Simulation summary

Q: What does r²SCAN+D3(BJ) give for InSe (P63/mmc) (started as wurtzite)?
A: The formation energy is -0.43 eV/atom.
When InSe (phase not stated) is measured, the formation enthalpy is -28.2 kcal/mol, or -0.611 eV/atom (298 K, combustion calorimetry).

Task: estimate the LAK result for orthorhombic Pt-Ni-Cu-Al compound Pt3Ni2CuAl6 (Cmmm) (-2.25% equibiaxial strain in (001)).
Answer: N(E) within ~0.4 eV of E_F 0.357 states/eV per atom

Task: estimate the rVV10 result for C6Cl6 (P21/c) (+1% biaxial strain in the (100) plane).
Answer: average volume per atom 18.1 Å^3/atom

Task: estimate the r2SCAN meta-GGA result for tetragonal Pb3Ge2Sn (I-4m2) (under biaxial strain of -2.25% in the (001) plane, other dimensions fixed).
Answer: average nearest-neighbor distance 2.726 Å, minimum first-shell coordination distance d_min of Ge 2.666 Å and distance from Ge to its farthest first-shell neighbor 2.718 Å

Task: estimate the r2SCAN meta-GGA result for trigonal Mg2PbSeTe2 (P3m1).
Answer: hole effective mass (harmonic mean over directions) 0.636 mₑ

Q: What does DFT (PBEsol) give for SrSn3Ti4O12 (Amm2) (-0.5% uniaxial strain along [010])?
A: The calculated minimum direct energy gap is 1.193 eV.

Task: estimate the DFT (PBEsol) result for tetragonal Ti-Mo-Ni-Ag compound TiMoNi4Ag2 (P-4m2).
Answer: formation energy 0.22 eV/atom

Q: What does EAM (force field) give for monoclinic Fe-Pt-Ni compound FePt2Ni8 (C2/m)?
A: The average volume per atom is 11.3 Å^3/atom.

Task: estimate the HISS result for monoclinic titanium bismuth oxide Ti6Bi2O (C2/m).
Answer: N(E) within ~0.2 eV of E_F 0.540 states/eV per atom

Q: What does HSE06 hybrid DFT give for monoclinic SnAg4SiS2Te4 (Cm) (uniaxial [010] strain of +3.6%)?
A: The calculated minimum direct energy gap is 1.121 eV, the total energy per atom referenced to zero strain is 3.567 meV/atom and the uniaxial stress (+ tensile, − compressive) is 0.961 GPa.

Q: What does DFT (PBEsol) give for rhombohedral Mn-Ni compound Mn2Ni3 (R-3m) (-1.2% equibiaxial strain in (10-10))?
A: The average volume per atom is 10.2 Å^3/atom.

Q: What does r2SCAN meta-GGA give for C15 NbCr2 (Fd-3m)?
A: The average volume per atom is 13.7 Å^3/atom.
Experiment gives it a volume of 14.13 Å³/atom (diffraction).